First-principles data

DFT-PBE run on zinc-blende InAs [F-43m], +1.5% uniaxial strain along [111] finished: average volume per atom = 30.1 A^3/atom [experiment: unstrained InAs (F-43m): volume 27.79 Å³/atom (diffraction)]
rev-vdW-DF2 run on ordered W0.5Mo0.5S0.5Se1.5 [P3m1] finished: average volume per atom = 19.8 A^3/atom
DFT-PBEsol run on HfTi3 [P-6m2] finished: average volume per atom = 18.0 A^3/atom
GFN1-xTB (tight binding) run on θ-Ni2Si [P63/mmc] finished: average volume per atom = 12.7 A^3/atom [experiment: volume 10.22 Å³/atom (diffraction)]
SevenNet-0 (machine-learned potential) run on MnFeNi [Cm], +1.5% uniaxial strain along [010] finished: average volume per atom = 10.7 A^3/atom
DFT-PBE run on Ba3SeTe2 [P-6m2] finished: average volume per atom = 41.9 A^3/atom
MACE-MPA-0+D3(BJ) (machine-learned potential) run on ordered Ba0.5Sr0.5Hf0.5Ti0.5O3 [F-43m] finished: average volume per atom = 13.3 A^3/atom
DFT-PBE run on GaAl2P3 [P-3m1] finished: average volume per atom = 16.6 A^3/atom
PBE+D3(BJ) run on ordered Mg0.75Zn0.25O [P4/mmm] finished: average volume per atom = 9.6 A^3/atom
DFT-PBEsol run on ordered PbHf0.5Ti0.5O3 [Pmm2] finished: average volume per atom = 13.3 A^3/atom
DFT-PBEsol run on InAgO [Cmme] finished: average volume per atom = 17.9 A^3/atom
PET-MAD-S 1.6 (machine-learned potential) run on ZrTiSi4 [C2/m], +0.5% biaxial strain in the (010) plane finished: average volume per atom = 15.6 A^3/atom